DFT results

Calculations on the As_Ge defect (site 1 of 2) in Y8Ge5Sn (space group I-4, tetragonal) (1 out of 10) with DFT (LDA) (remark: doubtful: it includes the strain energy of another functional's geometry) yield a substitution energy of -1.1 eV. With hybrid DFT (HSE06), we obtain for a thin film exposing the (001) face of SrMg2Ag (ca. 13 Å thick) a work function of 3.3 eV. With DFT (r2SCAN), we obtain for CaGaAl2 (space group Pnma, orthorhombic) a volume of 22 Å³/atom. With DFT (r2SCAN), we obtain for the neutral V_Ba defect (site 2 of 2) in Ba3NbTi2O9 (space group P-3m1, trigonal) (30 atoms/cell) a mean outward shift of the defect site's first shell of neighbours of 0.022 Å and a largest shift of a host atom of 0.267 Å. With SevenNet-l3i5 (machine-learned potential), we obtain for the (001) face of CaCoGa4 (space group Pmma, orthorhombic) (6.8 Å thick film) a surface energy of 0.5 J/m2. Calculations on the Pb_Al defect (next to 1 Al and 11 Cu) in Cu8Al3 (space group C2/m, monoclinic) (x_Pb = 16.7%) with r2SCAN+SOC yield a density of states within about 0.4 eV of the Fermi level of 0.262 states/eV per atom. With hybrid DFT (HSE06), we obtain for the (001) surface of Mg8Rh2Au (space group C2/m) (6.2 Å film) a density of states within about 0.2 eV of the Fermi level of 0.360 states/eV per atom. Calculations on the (101) face of Ga6Sn (space group P4/nbm, tetragonal) (9.4 Å thick film) with hybrid DFT (HSE06) yield a work function of 4.2 eV. Calculations on CaBi2O4 (space group Fdd2, orthorhombic) with MACE-MPA-0 (machine-learned potential) yield a shear modulus (Hill average) of 21.69 GPa, a Young's modulus (Hill average) of 59.74 GPa, a Poisson's ratio (Hill average) of 0.377, a longitudinal speed of sound in a polycrystal of 3.873 km/s, a transverse speed of sound in a polycrystal of 1.721 km/s and an elastic Debye temperature of 225.3 K. Calculations on W2Mo13 (space group P-1, triclinic) with EAM (force field) yield a lowest optical phonon at the zone centre (negative if imaginary) of 130.2 cm⁻¹. With r2SCAN+rVV10, we obtain for Hf2ZrNiPd3As4 (space group Cm, monoclinic) an energy of formation of -0.8 eV/atom. Calculations on the neutral V_In defect in CaAuAgIn (space group F-43m, cubic) (32-atom cell, chemical potentials of the pure elements) with DFT-PBEsol (remark: doubtful) yield a defect formation energy of 1.7 eV. Calculations on MgSc2MoO6 (space group R3, rhombohedral) with DFT-PBEsol yield a largest spin moment on one atom of 1.113 μB. Calculations on the (100) surface of InAl2NP2 (space group I-4m2) (9.4 Å film) with DFT (LDA) yield an electron affinity of 4.5 eV. With DFT-PBEsol, we obtain for the (100) face of SrCoRuGe2 (space group I-4m2, tetragonal) (8.2 Å thick film) a surface energy of 1.6 J/m2. Calculations on a neutral S-on-Se antisite in Hf3S4Se2 (space group P31m) (27-atom cell) with r2SCAN+rVV10 yield a calculated widest gap near the Fermi level of 1.237 eV and a calculated gap between filled and empty levels of 1.237 eV. With MACE-MPA-0 (machine-learned potential), we obtain for Ta2PtPd4 (space group C2/m, monoclinic) (remark: without LO-TO splitting) a top optical phonon of 187 cm-1. In the lab, undoped Sr2SnO4 (Cmce) shows an optical gap of 4.6 eV (roughly, at an unstated temperature, by optical absorption). With hybrid DFT (HSE06), we obtain for the S_O defect (site 2 of 3) in strontium orthostannate (space group P4_2/ncm, tetragonal) (1 out of 16) a calculated widest gap near the Fermi level of 3.559 eV and a calculated gap between filled and empty levels of 3.559 eV. Calculations on the (010) face of double perovskite Ca2FeMoO6 (11.0 Å thick film) with DFT (r2SCAN) yield a density of states within about 0.2 eV of the Fermi level of 0.207 states/eV per atom, a spin polarisation near the Fermi level of -100 % and a largest spin moment on one atom of 3.685 μB. With WC, we obtain for S substituting for N in Li3N (space group P6/mmm) (1 in 8) (remark: doubtful: the moment doesn't fit the electron count, so bands are partly filled on this k-mesh) a net spin moment of the cell of 0.701 μB and a largest spin moment on one atom of 0.009 μB. Calculations on Bi2Si3O9 (space group P6_3/m, hexagonal) with MACE-MPA-0+D3(BJ) (machine-learned potential) yield an energy of formation of -2.5 eV/atom. Calculations on KHS (space group R3m) with DFT (r2SCAN) yield a calculated band gap of 3.9 eV. Calculations on VSn2NbS8 (space group P2/m, monoclinic) with PBEsol+DMFT yield a largest lasting moment of a d shell in the paramagnet of 1.693 μB and a largest instantaneous moment of a d shell of 2.248 μB. Calculations on the (010) face of V2FePt3 (space group Cmmm, orthorhombic) (5.7 Å thick film) with DFT-PBEsol (remark: not the ground state; doubtful) yield a work function of 5.0 eV. With DFT-PBEsol, we obtain for the (001) face of SrCaAg (space group C2/m, monoclinic) (21.7 Å thick film) a work function of 2.8 eV. With DFT (r2SCAN), we obtain for the neutral V_Si defect in MoNi2Si2 (space group P4/mbm, tetragonal) (30 atoms/cell) a density of states within about 0.4 eV of the Fermi level of 0.527 states/eV per atom. Calculations on the neutral V_Ca defect in Ca2RhIn8 (space group P4/mmm, tetragonal) (33 atoms/cell) with hybrid DFT (HSE06) yield a density of states within about 0.4 eV of the Fermi level of 0.347 states/eV per atom. With hybrid DFT (HSE06), we obtain for a vanadium-for-niobium substitution in Ti4Nb4Rh (space group I4/mmm, tetragonal) (1 out of 12) a density of states within about 0.4 eV of the Fermi level of 1.010 states/eV per atom. With DFT (r2SCAN), we obtain for Ag substituting for Pt (next to 5 Al and 7 Pt) in Pt5Al3 (space group Pbam) (1 in 20) a density of states within about 0.4 eV of the Fermi level of 0.292 states/eV per atom. With r2SCAN+rVV10, we obtain for Cs3Bi3S3Te2Se (space group Cm, monoclinic) (remark: doubtful: it includes the strain energy of another functional's geometry) an energy of mixing from CsBiSTe and CsBiSSe in the R3m structure of 7.308 meV/atom. With hybrid DFT (HSE06), we obtain for TaNbVW9 (space group Imm2, orthorhombic) an energy of formation of -0.1 eV/atom. Calculations on the neutral Cu_Pd defect in PtPdCu6 (space group P4/mmm, tetragonal) (32-atom cell, chemical potentials of the pure elements) with DFT (r2SCAN) yield a defect formation energy of 0.4 eV.